Calculated properties

Compound  Space group  measured  Method  Remark  Result
silicon disulfide  P2_1/c  -  r²SCAN+D4  -  BTE-calculated LTC along the a axis at 300 K using r2SCAN 1.42 W m-1 K-1; r2SCAN lattice thermal conductivity κL in the b direction at 300 K from the phonon Boltzmann equation 4.78 W m-1 K-1; c-axis lattice thermal conductivity at 300 K from the Boltzmann transport equation with r2SCAN 7.97 W m-1 K-1; τ_4ph⁻¹/τ_tot⁻¹ for heat-carrying modes (r2SCAN-BTE, T = 300 K) 11.0 %; phonon MFP at 50% of cumulative κL at 300 K from the Boltzmann transport equation with r2SCAN 20.8 nm; isotope-pure κph at T = 300 K, averaged over directions (BTE, r2SCAN) 4.69 W m-1 K-1
MgZnTeSe  R3m  -  r²SCAN+rVV10  -  BTE-calculated LTC along the a axis at 300 K using r2SCAN 14.99 W m-1 K-1; r2SCAN lattice thermal conductivity κL in the b direction at 300 K from the phonon Boltzmann equation 14.99 W m-1 K-1; c-axis lattice thermal conductivity at 300 K from the Boltzmann transport equation with r2SCAN 11.01 W m-1 K-1; phonon MFP at 50% of cumulative κL at 300 K from the Boltzmann transport equation with r2SCAN 110.3 nm; isotope-pure κph at T = 300 K, averaged over directions (BTE, r2SCAN) 14.31 W m-1 K-1; τ_4ph⁻¹/τ_tot⁻¹ for heat-carrying modes (r2SCAN-BTE, T = 300 K) 15.7 %
iron diboride  Pnma  -  r²SCAN  -  BTE-calculated LTC along the a axis at 300 K using r2SCAN 50.58 W m-1 K-1; r2SCAN lattice thermal conductivity κL in the b direction at 300 K from the phonon Boltzmann equation 57.00 W m-1 K-1; c-axis lattice thermal conductivity at 300 K from the Boltzmann transport equation with r2SCAN 51.62 W m-1 K-1; phonon MFP at 50% of cumulative κL at 300 K from the Boltzmann transport equation with r2SCAN 79.5 nm; isotope-pure κph at T = 300 K, averaged over directions (BTE, r2SCAN) 55.85 W m-1 K-1; τ_4ph⁻¹/τ_tot⁻¹ for heat-carrying modes (r2SCAN-BTE, T = 300 K) 2.0 %
magnesium cyanamide  R-3m  -  r²SCAN  -  BTE-calculated LTC along the a axis at 300 K using r2SCAN 23.76 W m-1 K-1; r2SCAN lattice thermal conductivity κL in the b direction at 300 K from the phonon Boltzmann equation 23.76 W m-1 K-1; c-axis lattice thermal conductivity at 300 K from the Boltzmann transport equation with r2SCAN 28.91 W m-1 K-1; phonon MFP at 50% of cumulative κL at 300 K from the Boltzmann transport equation with r2SCAN 23.3 nm; isotope-pure κph at T = 300 K, averaged over directions (BTE, r2SCAN) 26.41 W m-1 K-1; τ_4ph⁻¹/τ_tot⁻¹ for heat-carrying modes (r2SCAN-BTE, T = 300 K) 25.3 %
MgBeSi2P4  I-4  -  r²SCAN+rVV10  -  BTE-calculated LTC along the a axis at 300 K using r2SCAN 36.31 W m-1 K-1; r2SCAN lattice thermal conductivity κL in the b direction at 300 K from the phonon Boltzmann equation 36.31 W m-1 K-1; c-axis lattice thermal conductivity at 300 K from the Boltzmann transport equation with r2SCAN 36.78 W m-1 K-1; phonon MFP at 50% of cumulative κL at 300 K from the Boltzmann transport equation with r2SCAN 208.4 nm; isotope-pure κph at T = 300 K, averaged over directions (BTE, r2SCAN) 37.49 W m-1 K-1; τ_4ph⁻¹/τ_tot⁻¹ for heat-carrying modes (r2SCAN-BTE, T = 300 K) 6.2 %
K2SnTe3  Cmce  -  r²SCAN+rVV10  -  BTE-calculated LTC along the a axis at 300 K using r2SCAN 0.53 W m-1 K-1; r2SCAN lattice thermal conductivity κL in the b direction at 300 K from the phonon Boltzmann equation 0.69 W m-1 K-1; c-axis lattice thermal conductivity at 300 K from the Boltzmann transport equation with r2SCAN 0.71 W m-1 K-1; phonon MFP at 50% of cumulative κL at 300 K from the Boltzmann transport equation with r2SCAN 20.1 nm; isotope-pure κph at T = 300 K, averaged over directions (BTE, r2SCAN) 0.65 W m-1 K-1; τ_4ph⁻¹/τ_tot⁻¹ for heat-carrying modes (r2SCAN-BTE, T = 300 K) 7.0 %
Ca3Ti2O7  Cmc21  -  r²SCAN  -  BTE-calculated LTC along the a axis at 300 K using r2SCAN 3.32 W m-1 K-1; r2SCAN lattice thermal conductivity κL in the b direction at 300 K from the phonon Boltzmann equation 3.57 W m-1 K-1; c-axis lattice thermal conductivity at 300 K from the Boltzmann transport equation with r2SCAN 3.63 W m-1 K-1; phonon MFP at 50% of cumulative κL at 300 K from the Boltzmann transport equation with r2SCAN 16.3 nm; isotope-pure κph at T = 300 K, averaged over directions (BTE, r2SCAN) 3.51 W m-1 K-1; τ_4ph⁻¹/τ_tot⁻¹ for heat-carrying modes (r2SCAN-BTE, T = 300 K) 8.6 %
sodium cadmium indium telluride NaCd2InTe4  I-42m  -  r²SCAN  -  BTE-calculated LTC along the a axis at 300 K using r2SCAN 1.47 W m-1 K-1; r2SCAN lattice thermal conductivity κL in the b direction at 300 K from the phonon Boltzmann equation 1.47 W m-1 K-1; c-axis lattice thermal conductivity at 300 K from the Boltzmann transport equation with r2SCAN 1.38 W m-1 K-1; phonon MFP at 50% of cumulative κL at 300 K from the Boltzmann transport equation with r2SCAN 37.6 nm; isotope-pure κph at T = 300 K, averaged over directions (BTE, r2SCAN) 1.45 W m-1 K-1; τ_4ph⁻¹/τ_tot⁻¹ for heat-carrying modes (r2SCAN-BTE, T = 300 K) 25.3 %
Hf(CN2)2  Pbcn  -  r²SCAN  -  BTE-calculated LTC along the a axis at 300 K using r2SCAN 2.77 W m-1 K-1; r2SCAN lattice thermal conductivity κL in the b direction at 300 K from the phonon Boltzmann equation 1.41 W m-1 K-1; c-axis lattice thermal conductivity at 300 K from the Boltzmann transport equation with r2SCAN 1.53 W m-1 K-1; phonon MFP at 50% of cumulative κL at 300 K from the Boltzmann transport equation with r2SCAN 13.6 nm; isotope-pure κph at T = 300 K, averaged over directions (BTE, r2SCAN) 1.91 W m-1 K-1; τ_4ph⁻¹/τ_tot⁻¹ for heat-carrying modes (r2SCAN-BTE, T = 300 K) 37.3 %
Ga2GeSe  I-42d  -  r²SCAN  -  BTE-calculated LTC along the a axis at 300 K using r2SCAN 9.96 W m-1 K-1; r2SCAN lattice thermal conductivity κL in the b direction at 300 K from the phonon Boltzmann equation 9.96 W m-1 K-1; c-axis lattice thermal conductivity at 300 K from the Boltzmann transport equation with r2SCAN 9.67 W m-1 K-1; phonon MFP at 50% of cumulative κL at 300 K from the Boltzmann transport equation with r2SCAN 87.7 nm; isotope-pure κph at T = 300 K, averaged over directions (BTE, r2SCAN) 10.10 W m-1 K-1; τ_4ph⁻¹/τ_tot⁻¹ for heat-carrying modes (r2SCAN-BTE, T = 300 K) 9.9 %
barium arsenide BaAs2  Pc  -  r²SCAN+rVV10  -  BTE-calculated LTC along the a axis at 300 K using r2SCAN 0.66 W m-1 K-1; r2SCAN lattice thermal conductivity κL in the b direction at 300 K from the phonon Boltzmann equation 0.51 W m-1 K-1; c-axis lattice thermal conductivity at 300 K from the Boltzmann transport equation with r2SCAN 0.74 W m-1 K-1; phonon MFP at 50% of cumulative κL at 300 K from the Boltzmann transport equation with r2SCAN 12.3 nm; isotope-pure κph at T = 300 K, averaged over directions (BTE, r2SCAN) 0.63 W m-1 K-1; τ_4ph⁻¹/τ_tot⁻¹ for heat-carrying modes (r2SCAN-BTE, T = 300 K) 9.7 %
scheelite-type gadolinium vanadate  -  GdVO4 (I41/amd): thermal conductivity = 8.5 W/(m K) (in the basal plane, 295 K, quasi-one-dimensional flash method), thermal conductivity = 10.5 W/(m K) (along c, 295 K, quasi-one-dimensional flash method)  r²SCAN  without scattering by spins  BTE-calculated LTC along the a axis at 300 K using r2SCAN 6.73 W m-1 K-1; r2SCAN lattice thermal conductivity κL in the b direction at 300 K from the phonon Boltzmann equation 6.73 W m-1 K-1; c-axis lattice thermal conductivity at 300 K from the Boltzmann transport equation with r2SCAN 5.65 W m-1 K-1; isotope-pure κph at T = 300 K, averaged over directions (BTE, r2SCAN) 6.40 W m-1 K-1; κL along the highest-κ direction at 300 K (r2SCAN, BTE) 6.73 W m-1 K-1
NdNbO4  C2/c  -  r²SCAN  -  BTE-calculated LTC along the a axis at 300 K using r2SCAN 3.67 W m-1 K-1; r2SCAN lattice thermal conductivity κL in the b direction at 300 K from the phonon Boltzmann equation 3.03 W m-1 K-1; c-axis lattice thermal conductivity at 300 K from the Boltzmann transport equation with r2SCAN 4.23 W m-1 K-1; phonon MFP at 50% of cumulative κL at 300 K from the Boltzmann transport equation with r2SCAN 10.8 nm; isotope-pure κph at T = 300 K, averaged over directions (BTE, r2SCAN) 3.65 W m-1 K-1; τ_4ph⁻¹/τ_tot⁻¹ for heat-carrying modes (r2SCAN-BTE, T = 300 K) 16.1 %
potassium beryllium tin telluride K2BeSnTe4  I-42m  -  r²SCAN  -  BTE-calculated LTC along the a axis at 300 K using r2SCAN 0.66 W m-1 K-1; r2SCAN lattice thermal conductivity κL in the b direction at 300 K from the phonon Boltzmann equation 0.66 W m-1 K-1; c-axis lattice thermal conductivity at 300 K from the Boltzmann transport equation with r2SCAN 2.07 W m-1 K-1; phonon MFP at 50% of cumulative κL at 300 K from the Boltzmann transport equation with r2SCAN 14.5 nm; isotope-pure κph at T = 300 K, averaged over directions (BTE, r2SCAN) 1.14 W m-1 K-1; τ_4ph⁻¹/τ_tot⁻¹ for heat-carrying modes (r2SCAN-BTE, T = 300 K) 12.6 %
Ga2SiS  I-42d  -  r²SCAN  -  BTE-calculated LTC along the a axis at 300 K using r2SCAN 12.84 W m-1 K-1; r2SCAN lattice thermal conductivity κL in the b direction at 300 K from the phonon Boltzmann equation 12.84 W m-1 K-1; c-axis lattice thermal conductivity at 300 K from the Boltzmann transport equation with r2SCAN 13.38 W m-1 K-1; phonon MFP at 50% of cumulative κL at 300 K from the Boltzmann transport equation with r2SCAN 179.5 nm; isotope-pure κph at T = 300 K, averaged over directions (BTE, r2SCAN) 13.21 W m-1 K-1; τ_4ph⁻¹/τ_tot⁻¹ for heat-carrying modes (r2SCAN-BTE, T = 300 K) 9.2 %
lithium metagermanate  Cmc2_1  -  r²SCAN  -  BTE-calculated LTC along the a axis at 300 K using r2SCAN 9.86 W m-1 K-1; r2SCAN lattice thermal conductivity κL in the b direction at 300 K from the phonon Boltzmann equation 12.05 W m-1 K-1; c-axis lattice thermal conductivity at 300 K from the Boltzmann transport equation with r2SCAN 17.20 W m-1 K-1; phonon MFP at 50% of cumulative κL at 300 K from the Boltzmann transport equation with r2SCAN 50.0 nm; isotope-pure κph at T = 300 K, averaged over directions (BTE, r2SCAN) 13.37 W m-1 K-1; τ_4ph⁻¹/τ_tot⁻¹ for heat-carrying modes (r2SCAN-BTE, T = 300 K) 5.8 %
Zn3SeS2  Cc  -  r²SCAN  -  BTE-calculated LTC along the a axis at 300 K using r2SCAN 18.69 W m-1 K-1; r2SCAN lattice thermal conductivity κL in the b direction at 300 K from the phonon Boltzmann equation 16.58 W m-1 K-1; c-axis lattice thermal conductivity at 300 K from the Boltzmann transport equation with r2SCAN 18.90 W m-1 K-1; phonon MFP at 50% of cumulative κL at 300 K from the Boltzmann transport equation with r2SCAN 215.8 nm; isotope-pure κph at T = 300 K, averaged over directions (BTE, r2SCAN) 18.80 W m-1 K-1; τ_4ph⁻¹/τ_tot⁻¹ for heat-carrying modes (r2SCAN-BTE, T = 300 K) 14.3 %
GaGeO3  P-31m  -  r²SCAN  -  BTE-calculated LTC along the a axis at 300 K using r2SCAN 30.02 W m-1 K-1; r2SCAN lattice thermal conductivity κL in the b direction at 300 K from the phonon Boltzmann equation 30.02 W m-1 K-1; c-axis lattice thermal conductivity at 300 K from the Boltzmann transport equation with r2SCAN 20.09 W m-1 K-1; phonon MFP at 50% of cumulative κL at 300 K from the Boltzmann transport equation with r2SCAN 184.5 nm; isotope-pure κph at T = 300 K, averaged over directions (BTE, r2SCAN) 27.24 W m-1 K-1; τ_4ph⁻¹/τ_tot⁻¹ for heat-carrying modes (r2SCAN-BTE, T = 300 K) 3.0 %
wurtzite cadmium selenide  -  thermal conductivity = 6.2 W/(m K) (hexagonal, point group 6mm, single crystal, in the basal plane, 293 K), thermal conductivity = 6.9 W/(m K) (hexagonal, point group 6mm, single crystal, along c, 293 K)  r²SCAN+rVV10  -  BTE-calculated LTC along the a axis at 300 K using r2SCAN 5.12 W m-1 K-1; r2SCAN lattice thermal conductivity κL in the b direction at 300 K from the phonon Boltzmann equation 5.12 W m-1 K-1; c-axis lattice thermal conductivity at 300 K from the Boltzmann transport equation with r2SCAN 5.60 W m-1 K-1; phonon MFP at 50% of cumulative κL at 300 K from the Boltzmann transport equation with r2SCAN 69.6 nm; isotope-pure κph at T = 300 K, averaged over directions (BTE, r2SCAN) 5.38 W m-1 K-1; τ_4ph⁻¹/τ_tot⁻¹ for heat-carrying modes (r2SCAN-BTE, T = 300 K) 45.2 %
Zn2Sn2AsP3  C2  ZnSnP1.5As0.5 (alloy, I-42d): thermal conductivity = 2.2 W/(m K) (300 K, flash thermal diffusivity)  r²SCAN  -  BTE-calculated LTC along the a axis at 300 K using r2SCAN 26.11 W m-1 K-1; r2SCAN lattice thermal conductivity κL in the b direction at 300 K from the phonon Boltzmann equation 24.42 W m-1 K-1; c-axis lattice thermal conductivity at 300 K from the Boltzmann transport equation with r2SCAN 25.64 W m-1 K-1; phonon MFP at 50% of cumulative κL at 300 K from the Boltzmann transport equation with r2SCAN 508.7 nm; isotope-pure κph at T = 300 K, averaged over directions (BTE, r2SCAN) 27.15 W m-1 K-1; τ_4ph⁻¹/τ_tot⁻¹ for heat-carrying modes (r2SCAN-BTE, T = 300 K) 9.8 %
sodium silver phosphide Na2AgP  Cmcm  -  r²SCAN  -  BTE-calculated LTC along the a axis at 300 K using r2SCAN 1.55 W m-1 K-1; r2SCAN lattice thermal conductivity κL in the b direction at 300 K from the phonon Boltzmann equation 1.49 W m-1 K-1; c-axis lattice thermal conductivity at 300 K from the Boltzmann transport equation with r2SCAN 1.94 W m-1 K-1; phonon MFP at 50% of cumulative κL at 300 K from the Boltzmann transport equation with r2SCAN 8.7 nm; isotope-pure κph at T = 300 K, averaged over directions (BTE, r2SCAN) 1.66 W m-1 K-1; τ_4ph⁻¹/τ_tot⁻¹ for heat-carrying modes (r2SCAN-BTE, T = 300 K) 14.6 %
ZnAlPSe  R3m  -  r²SCAN  -  BTE-calculated LTC along the a axis at 300 K using r2SCAN 26.86 W m-1 K-1; r2SCAN lattice thermal conductivity κL in the b direction at 300 K from the phonon Boltzmann equation 26.86 W m-1 K-1; c-axis lattice thermal conductivity at 300 K from the Boltzmann transport equation with r2SCAN 20.03 W m-1 K-1; phonon MFP at 50% of cumulative κL at 300 K from the Boltzmann transport equation with r2SCAN 135.7 nm; isotope-pure κph at T = 300 K, averaged over directions (BTE, r2SCAN) 25.94 W m-1 K-1; τ_4ph⁻¹/τ_tot⁻¹ for heat-carrying modes (r2SCAN-BTE, T = 300 K) 12.0 %
defect chalcopyrite HgAl2Te4  -  -  r²SCAN  -  BTE-calculated LTC along the a axis at 300 K using r2SCAN 1.87 W m-1 K-1; r2SCAN lattice thermal conductivity κL in the b direction at 300 K from the phonon Boltzmann equation 1.87 W m-1 K-1; c-axis lattice thermal conductivity at 300 K from the Boltzmann transport equation with r2SCAN 1.81 W m-1 K-1; phonon MFP at 50% of cumulative κL at 300 K from the Boltzmann transport equation with r2SCAN 95.5 nm; isotope-pure κph at T = 300 K, averaged over directions (BTE, r2SCAN) 1.87 W m-1 K-1; τ_4ph⁻¹/τ_tot⁻¹ for heat-carrying modes (r2SCAN-BTE, T = 300 K) 13.0 %
mercury cadmium oxide HgCd2O3  R-3m  -  r²SCAN  -  BTE-calculated LTC along the a axis at 300 K using r2SCAN 5.12 W m-1 K-1; r2SCAN lattice thermal conductivity κL in the b direction at 300 K from the phonon Boltzmann equation 5.12 W m-1 K-1; c-axis lattice thermal conductivity at 300 K from the Boltzmann transport equation with r2SCAN 6.95 W m-1 K-1; phonon MFP at 50% of cumulative κL at 300 K from the Boltzmann transport equation with r2SCAN 30.0 nm; isotope-pure κph at T = 300 K, averaged over directions (BTE, r2SCAN) 5.77 W m-1 K-1; τ_4ph⁻¹/τ_tot⁻¹ for heat-carrying modes (r2SCAN-BTE, T = 300 K) 8.4 %